DSH run on C20H16Br2 (P-1, #2), -1.6% biaxial strain in the (001) plane finished: calculated band gap = 5.53 eV
LDA+SOC run on TiP (Fm-3m) finished: calculated band gap = 0.00 eV
OFR2 run on Mn2LaBaS5 (P4/mmm, #123), +0.75% biaxial strain in the (001) plane finished: calculated band gap = 0.00 eV
HSE06 run on InHg2LiSe2S2 (P-4, #81) finished: calculated band gap = 1.53 eV
MS0 run on Ag6Sn (R-3m) finished: calculated band gap = 0.00 eV
HSE06 run on Al2Ru (Fm-3m, #225), on the lattice of PtAl2 finished: calculated band gap = 0.00 eV; vs expt.: unstrained Al2Ru (Fddd): band gap 0.3 eV (polycrystal, 95% dense, Arrhenius fit of resistivity above 500 K)
HSE06 run on Sc2Sr2O5 (Pbam, #55), at 6 GPa finished: calculated band gap = 4.44 eV
LDA (VWN) run on AlAuB4 (P6/mmm) finished: calculated band gap = 0.00 eV
TPSSh run on ordered PtS1.6Se0.4 (P-3m1, #164), at 1.5 GPa finished: calculated band gap = 0.59 eV
HSE06 run on AuCu2Ba4 (P1, #1), P1 order finished: calculated band gap = 0.00 eV
evGW0@PBEsol run on Ba2Hf2ZrO8 (C2/m) finished: calculated band gap = 6.09 eV
HSE06+D3 run on PtSn2S3Se3 (P3m1, #156), -1.6% biaxial strain in the (0001) plane finished: calculated band gap = 1.14 eV
rVV10 run on C2I4O2Pt2 (C2/c, #15), -0.75% biaxial strain in the (001) plane finished: calculated band gap = 1.37 eV
WC run on CuCrTa2 (P4/mmm, #123) finished: calculated band gap = 0.00 eV
PBEsol run on zirconium germanate (Pmmm, #47) finished: calculated band gap = 1.02 eV
PBEsol run on BaFeSbO6 (P312), spins alternating (10-10) planes finished: calculated band gap = 0.94 eV
r²SCAN run on Cd3Ru2Y (P6/mmm, #191), at 5 GPa finished: calculated band gap = 0.00 eV
HISS run on Ca2Ge4Se3S3 (P2/m, #10), on the lattice of Ca2Sn4Se3S3 finished: calculated band gap = 1.27 eV
GW (G0W0@PBE) run on ordered GeS0.5Te0.5 (R3m, #160) finished: calculated band gap = 0.31 eV
r2SCAN+D3(BJ) run on C4H4O2 (P21, #4) finished: calculated band gap = 3.92 eV
RS-DDH run on SeOH2 (Pca21, #29), at 4.5 GPa finished: calculated band gap = 3.38 eV
RS-DDH run on HfTiMo2O10 (P-1), +0.8% uniaxial strain along [001] finished: calculated band gap = 4.43 eV
PBEsol run on Cu4Pt5Mo (P4/mmm, #123) finished: calculated band gap = 0.00 eV
HSE06 run on MoHf2 (C2/m, #12) finished: calculated band gap = 0.00 eV